Computed values

GGA-PBEsol predicts that cubic Laves phase ThOs₂ has a V/N of 18.6 Å³ per atom. Experimentally, it has a volume of 19.13 Å³/atom (diffraction).
optB88-vdW gives Ti₄Si₃Ge (P2/m) a DOS near EF (about ±0.2 eV) of 0.511 states/eV per atom.